Calculated properties

Ni2GeSi in Pmn21 by DFT-LDA (remark: doubtful: it includes the strain energy of another functional's geometry) => ΔEf -0.49 eV atom⁻¹
WMoO6 in #123 by DFT (PBE) (remark: doubtful: it includes the strain energy of another functional's geometry) => ΔEf -1.98 eV atom⁻¹
γ-Si3N4 in #227 by PBE+D2 (remark: doubtful: it includes the strain energy of another functional's geometry) => ΔEf -1.09 eV atom⁻¹; vs experiment: formation enthalpy -776 kJ/mol (powder, oxide melt drop solution calorimetry)
Mg4Hg3O7 in #166 by DFT (PBE) => ΔEf -1.54 eV atom⁻¹
Ta2Hf2CN3 in #187 by PET-OMAD-S (machine-learned potential) => ΔEf -1.31 eV atom⁻¹
Dy2Fe17C3 in R-3m by DFT (PBE) => ΔEf -0.09 eV atom⁻¹
calomel (HgCl) by rev-vdW-DF2 => ΔEf -0.62 eV atom⁻¹; vs experiment: formation enthalpy -265 kJ/mol for Hg2Cl2 (298 K)
NaAgCl2 in #156 by r2SCAN meta-GGA => ΔEf -1.35 eV atom⁻¹
BaSrZrSnO6 in Pmmm by MACE-MPA-0 (machine-learned potential) => ΔEf -2.85 eV atom⁻¹
Pt3NiGe2Si2 in #6 by DFT (PBEsol) => ΔEf -0.58 eV atom⁻¹
PbBi2Te4 in #119 by DFT (PBEsol) => ΔEf -0.11 eV atom⁻¹; vs experiment: PbBi2Te4 (R-3m): formation enthalpy -150 kJ/mol, or -0.222 eV/atom
Sn3GeO8 in #25 by SevenNet-0 (machine-learned potential) => ΔEf -1.65 eV atom⁻¹
Hg3S2Se in P3m1 by PET-OMat-S (machine-learned potential) => ΔEf -0.14 eV atom⁻¹
cubic PbZrO3 by DFT (PBE) (remark: doubtful: it includes the strain energy of another functional's geometry) => ΔEf -2.43 eV atom⁻¹
TiTaSiGe in #25 by RPBE (remark: doubtful: it includes the strain energy of another functional's geometry) => ΔEf -0.28 eV atom⁻¹
Ge2SbScTe5 in #156 by PET-OMAD-S (machine-learned potential) (remark: doubtful: it includes the strain energy of another functional's geometry) => ΔEf -0.40 eV atom⁻¹
AlTaCl8 in #3 by r²SCAN+rVV10 (remark: doubtful: it includes the strain energy of another functional's geometry) => ΔEf -1.68 eV atom⁻¹
Zn3P2 in #224 by rSCAN (remark: doubtful: it includes the strain energy of another functional's geometry) => ΔEf -0.07 eV atom⁻¹; vs experiment: Zn3P2 (P42/nmc): formation enthalpy -159 kJ/mol (298 K, relative to white phosphorus)
PtPd2NiSi4 in #6 by DFT (PBE) => ΔEf -0.55 eV atom⁻¹
Cd2HgS2Se in P3m1 by MS2 (remark: doubtful: it includes the strain energy of another functional's geometry) => ΔEf -0.46 eV atom⁻¹
CuPF4 in R-3m by r2SCAN meta-GGA => ΔEf -1.41 eV atom⁻¹
HfGeO4 in #115 by DFT (PBE) (remark: doubtful: it includes the strain energy of another functional's geometry) => ΔEf -2.26 eV atom⁻¹
Cu2SnGeO6 in #146 by DFT (PBEsol) => ΔEf -1.20 eV atom⁻¹
MgFe3O2F6 in P21/c by PBE+U => ΔEf -2.65 eV atom⁻¹